Computed values

Task: estimate the GGA-PBEsol result for BaS (P6<sub>3</sub>/mmc).
Answer: cell volume per atom 31 Å³ per atom
In experiments on BaS (Fm-3m), the volume is 32.58 Å³/atom (diffraction).

Task: estimate the r²SCAN result for BaSrSnO<sub>4</sub> (Cmc2<sub>1</sub>).
Answer: cell volume per atom 16 Å³ per atom

Task: estimate the r²SCAN result for BaRhIrSn2 (I-4m2).
Answer: cell volume per atom 24 Å³ per atom

Q: What does HSE12 give for HfTa<sub>2</sub>Rh<sub>3</sub>Zn<sub>6</sub> (Cmm2)?
A: The cell volume per atom is 15 Å³ per atom.

Task: estimate the GGA-PBEsol result for CdHfTiO5 (Cmc21).
Answer: cell volume per atom 13 Å³ per atom

Q: What does GGA-PBEsol give for Sc<sub>3</sub>Cu (Pnma)?
A: The cell volume per atom is 20 Å³ per atom.

Task: estimate the r2SCAN+SOC result for ScZrRuGa (P4mm).
Answer: cell volume per atom 18 Å³ per atom

Q: What does GGA-PBEsol give for CeRu2CP (Cmcm)?
A: The cell volume per atom is 15 Å³ per atom.

Q: What does rev-vdW-DF2 give for Y<sub>6</sub>S<sub>3</sub>Te<sub>5</sub>Se (Cm)?
A: The cell volume per atom is 30 Å³ per atom.

Task: estimate the CHGNet 0.3.0 (machine-learned potential) result for Ti2TaRu3 (Cmmm).
Answer: cell volume per atom 15 Å³ per atom

Q: What does PET-MAD-S 1.6 (machine-learned potential) give for In<sub>2</sub>Al<sub>2</sub>NP<sub>3</sub> (Amm2)?
A: The cell volume per atom is 20 Å³ per atom.

Q: What does PET-OMat-S (machine-learned potential) give for CoGe<sub>2</sub> (Fm-3m)?
A: The cell volume per atom is 15 Å³ per atom.